DFT results

Crystal, Symmetry, Case, Method, Remark, Calculated energy band gap [eV], experimental value
hexagonal HfSSe, P6₃mc, -, GW (G0W0 from r2SCAN), -, 1.73, -
In6P4AsSb, P3m1, -, MS2, -, 0.00, -
D019 MoCo₃, P6₃/mmc, uniaxial strain ∥ [1-100]: -3%, DFT-PBEsol, -, 0.00, -
orthorhombic FeSn₂TaO₈, Immm, -, DFT-HSE06, not the ground state, 3.40, -
trigonal TiSn₂NbSe₈, P3m1, "-3% equibiaxial strain in (0001), other strain components zero", r2SCAN+D3(BJ), -, 0.00, -
triclinic N, P-1, uniaxial strain ∥ [010]: -0.75%, HSE06+D3(BJ), -, 8.90, "N2 (Pa-3): optical gap = 8.5 eV (film, 6 K, VUV absorption)"
monoclinic SnS₂O₈, C2/m, under an applied pressure of 2 GPa, DD-RSH-CAM, -, 7.25, -
monoclinic ZrTa₃Pt₂Ge₄, Cm, -, vdW-DF2, -, 0.00, -
rhombohedral GdKSe₂, R-3m, -, DFT-PBEsol, -, 1.34, -
cubic MnFe₂Si, Fm-3m, "(001) biaxial strain, ε = -1%", DFT-HSE06, -, 0.00, -
orthorhombic LaAuInGa₂, Imm2, -, WC, -, 0.00, -
orthorhombic Ag₉Au, Pmmm, -, rev-vdW-DF2, -, 0.00, -